DFT results

C16 NiZr2, +2.25% uniaxial strain along [110] by EAM (force field) → lowest q = 0 optical phonon frequency ν_opt (minus sign if imaginary) 97.89 cm^-1
tetragonal Br4CuGa [I-4, no. 82] by DFT (PBEsol) (remark: doubtful: two programs disagree under PBEsol) → Poisson's ratio (Voigt–Reuss–Hill average) 0.193
rhombohedral ordered CoPSe0.75S0.25 [R3, no. 146] by DFT (r2SCAN) → me* 3.80 m₀
L12 MnNi3 [Pm-3m] by hybrid DFT (HSE06) → net magnetization 1.47 μB per atom; vs experimental value: saturation moment per atom = 1.02 μB (atomically ordered)
orthorhombic FO2Pd [C222_1, no. 20], on the lattice of NiO2F by PBEsol+DMFT → largest screened d-shell local moment in the paramagnetic phase 0.536 μB, maximum equal-time d-shell moment 1.230 μB, mass enhancement factor 2.529
tetragonal ordered Cs0.5K0.5CaAs [P4mm, no. 99] by DFT (r2SCAN) → me* 0.27 m₀
cubic ordered Mg0.75Zn0.25Se [P-43m, no. 215], at 10 GPa by hybrid DFT (HSE06) → calculated direct gap Eg,dir 3.826 eV
rhombohedral BiCa2O6Sc [R3, no. 146] by SevenNet-0 (machine-learned potential) → formation energy per atom -2.47 eV/atom
tetragonal ordered RbLiS0.5Se0.5 [P4mm, no. 99] by DFT (PBEsol) → formation energy per atom -1.21 eV/atom
W3NbC4 [Cmm2] by rVV10 → formation energy per atom -0.13 eV/atom
rhombohedral AsMg2O6Sb [R-3, no. 148] by DSH → calculated band gap Eg 3.68 eV
cubic CaSiO3 perovskite [Pm-3m], +4.5% biaxial strain in the (110) plane, other dimensions held by DFT-LDA (remark: without LO-TO splitting) → highest optical phonon frequency at Γ 676 cm^-1
tetragonal Ni8W [I4/mmm, no. 139] by DFT (PBEsol) → bulk modulus B 249 GPa
rhombohedral FeLiO3 [R-3, no. 148] by DFT (r2SCAN) → atomic volume 9.2 Å³/atom
orthorhombic Au2BaSe4Si [I222, no. 23] by hybrid DFT (HSE06) → formation energy per atom -0.86 eV/atom
hexagonal vanadium ditelluride (VTe2) [P-6m2, no. 187], +1% biaxial strain in the (0001) plane by DFT-LDA → net magnetization 0.30 μB per atom
orthorhombic HfInPd [Cmcm, no. 63] by DFT (r2SCAN) → length of lattice vector a 4.440 Å, cell parameter along the b axis 11.42 Å, lattice parameter c 4.495 Å, density 11.65 g/cm³, mean nearest-neighbour distance 2.790 Å
ScAlN2 [R3m], +1% biaxial strain in the (0001) plane by DFT (r2SCAN) → E_strained − E_unstrained 2.463 meV per atom, average in-plane stress (tensile positive) 3.301 GPa
Au2MnZrSe4 [Fmm2] by PET-OMat-S+D3(BJ) (machine-learned potential) → formation energy per atom -0.39 eV/atom
ZnTiIrGa [F-43m] by SevenNet-l3i5 (machine-learned potential) → formation energy per atom -0.51 eV/atom
monoclinic GePtS3Se [C2/m, no. 12] by DFT (r2SCAN) (remark: without LO-TO splitting) → highest optical phonon frequency at Γ 351 cm^-1
ZnS [P63mc], +2% biaxial strain in the (0001) plane by SevenNet-0 (machine-learned potential) → atomic volume 20.8 Å³/atom; vs experimental value: unstrained ZnS (16-layer polytype, P63mc): volume = 19.78 Å³/atom (diffraction)
3R-TaS2 [R3m] by HSE06+D3(BJ) (remark: without LO-TO splitting) → highest optical phonon frequency at Γ 423 cm^-1; vs experimental value: TaS2 (2H, P63/mmc): highest zone-centre phonon = 400 cm⁻¹ (Raman spectroscopy)
orthorhombic InPt2Y2 [Immm, no. 71] by DFT (r2SCAN) → intrinsic resistivity at 300 K 29.5 uOhm cm